| crystal | symmetry | method | isotropic shear modulus [GPa] | isotropic Young's modulus [GPa] | isotropic Poisson's ratio | elastic constant C11 [GPa] | elastic constant C12 [GPa] | elastic constant C13 [GPa] | experiment |
|---|---|---|---|---|---|---|---|---|---|
| dinickel orthosilicate | Fd-3m, no. 227 | BEEF-vdW | 86.0 | 224 | 0.301 | 306 | 129 | 129 | shear modulus = 106 GPa (spinel, single crystal, 298 K), C11 = 366 GPa (single crystal, 293 K, Brillouin spectroscopy), C12 = 155 GPa (single crystal, 293 K, Brillouin spectroscopy); Ni2SiO4 (olivine, Pnma): Poisson's ratio = 0.29 (single crystal, 298 K, Hill average of single-crystal constants, Brillouin scattering) |
| hcp Re | P63/mmc | r²SCAN+D3 | 185 | 481 | 0.300 | 669 | 304 | 233 | shear modulus = 180 GPa (polycrystal), Young's modulus = 466 GPa (293 K), Poisson's ratio = 0.3 (hcp), C11 = 618.2 GPa (hexagonal, single crystal, 298 K), C12 = 270 GPa (single crystal, 298 K, adiabatic), C13 = 206 GPa (single crystal, 298 K) |
| Bi4Ge3O12 | I-43d | HSE | 43.6 | 101 | 0.160 | 109 | 20.0 | 20.0 | C11 = 115.8 GPa (single crystal, 298 K), C12 = 27 GPa (single crystal, 298 K) |
| B2 cobalt monoaluminide | - | optB86b-vdW | 123 | 302 | 0.231 | 314 | 124 | 124 | Young's modulus = 300 GPa (B2, 250 K) |
| Mg3Al2Si3O12 | Ia-3d | revPBE+D3 | 91.4 | 232 | 0.268 | 288 | 105 | 105 | shear modulus = 89.6 GPa (pyrope, 298 K, Voigt-Reuss-Hill average), Poisson's ratio = 0.28 (pyrope garnet), C11 = 295 GPa (pyrope, garnet, single crystal, 298 K), C12 = 111.1 GPa (single crystal, Brillouin spectroscopy) |
| filled skutterudite Fe4LaSb12 | - | GGA-PBE | 57.1 | 141 | 0.231 | 190 | 35.6 | 35.6 | shear modulus = 57 GPa (skutterudite, 298 K, 99% dense), Young's modulus = 141 GPa (skutterudite, 298 K, 99% dense), Poisson's ratio = 0.23 (skutterudite, 298 K, 99% dense) |
| kagome metal Bi5Ti3Cs | - | rev-vdW-DF2 | 16.8 | 42.4 | 0.258 | 85.7 | 36.4 | 14.2 | - |
| antifluorite diberyllium boride | - | PBE0 | 101 | 248 | 0.228 | 244 | 106 | 106 | shear modulus = 130 GPa (ceramic, contains BeO and BeB2 impurities, some porosity) |
| TbB4 | P4/mbm | PBE0 | 152 | 360 | 0.182 | 478 | 75.7 | 32.5 | - |
| KTaO3 | Pm-3m | rVV10 | 122 | 301 | 0.237 | 419 | 76.2 | 76.2 | shear modulus = 124 GPa, Young's modulus = 316 GPa, Poisson's ratio = 0.27, C11 = 434.4 GPa (cubic perovskite, single crystal, Brillouin scattering), C12 = 102.7 GPa (cubic perovskite, single crystal, Brillouin scattering) |
| hexagonal titanium diboride | - | PBE0 | 280 | 627 | 0.121 | 704 | 79.5 | 110 | shear modulus = 259 GPa (ceramic, extrapolated to zero porosity), Young's modulus = 510 GPa (fibre), Poisson's ratio = 0.111 (single crystal, 300 K, rectangular parallelepiped resonance), C11 = 654.4 GPa (single crystal, 300 K), C12 = 48 GPa (single crystal, dynamic resonance), C13 = 93 GPa (single crystal, dynamic resonance) |
| wurtzite InN | P63mc | rev-vdW-DF2 | 52.5 | 138 | 0.318 | 204 | 98.5 | 81.0 | C12 = 104 GPa (wurtzite, 300 K); InN (P63mc): C11 = 225 GPa (film, grazing-incidence inelastic x-ray scattering), C13 = 108 GPa (film, grazing-incidence inelastic x-ray scattering) |
| Fe2Ca3Si3O12 | Ia-3d, no. 230 | vdW-DF3-opt2 | 80.3 | 204 | 0.268 | 263 | 87.6 | 87.6 | shear modulus = 90 GPa (andradite garnet), C11 = 289 GPa (andradite, garnet, single crystal, 298 K, 96 mol% andradite), C12 = 92 GPa (andradite, garnet, single crystal, 298 K, 96 mol% andradite) |
| europium orthophosphate | P21/c, no. 14 | HSE06+D3 | 66.1 | 170 | 0.286 | 268 | 72.5 | 82.1 | shear modulus = 63 GPa (monazite), Young's modulus = 162 GPa (polycrystal) |
| otavite (CdCO3) | R-3c | BEEF-vdW | 32.1 | 85.3 | 0.331 | 157 | 75.6 | 59.8 | - |
| A15 trimolybdenum silicide | Pm-3n, no. 223 | DFT-LDA | 141 | 363 | 0.284 | 520 | 160 | 160 | Young's modulus = 295 GPa (A15), C11 = 505 GPa (single crystal, nanoindentation) |